YGa6As7 (R3m) by GGA-PBEsol => enthalpy of formation -0.36 eV atom⁻¹
Cs3AsO2S2 (Imm2) by HSE => calculated E_gap 4.14 eV
Al5Ir2NiCo2 (P1), P1 ordering by r²SCAN (remark: doubtful: a missing or small moment may come from starting with too little spin, or none) => enthalpy of formation -0.75 eV atom⁻¹
B2O3-II by PBEsol+D3(BJ) => V/N 7.4 Å^3/atom [experimental value: B2O3 (P3121): volume = 9.05 Å³/atom (diffraction)]
C10H6Cl2N2S2 (P-1), at 4 GPa by SCAN+rVV10 => electron band mass 0.74 m_e
CdZn3O4 (P-4m2), -2.25% biaxial strain in the (001) plane by LDA => total energy per atom referenced to zero strain 3.081 meV per atom, direction-averaged in-plane stress σip (positive for tension) -1.831 GPa
Ni2MnTa (P4/mmm) by LDA => magnetization M 0.42 μ_B/atom
Ga2CdSiO6 (R3) by vdW-DF3-opt1 => calculated E_gap 2.17 eV